formula	space group	case	measured	method	remark	result
WSeTe	P-3m1	ultrathin sheet, 2L	-	r2SCAN+D3(BJ)	doubtful	conduction band minimum below the vacuum level 4.67 eV
(110)-oriented zinc-blende aluminum antimonide surface	-	10.9 Å thick film	ionisation energy = 5.22 eV ((110) face)	r²SCAN	-	ionization energy 5.09 eV
cadmoselite (cadmium selenide)	-	(11-20) facet, 6.4 Å thick film	bulk CdSe (P63mc): band gap = 1.74 eV (300 K)	HSE06@PBE	-	theoretical Eg^dir 2.522 eV
CeIr2Si2	I4/mmm	(100) surface, 6.1 Å film	-	GGA-PBEsol	-	nearest-neighbor distance averaged over all atoms 2.503 angstrom; slab thickness between the outermost nuclei 4.314 angstrom; minimum nearest-neighbour distance 2.328 angstrom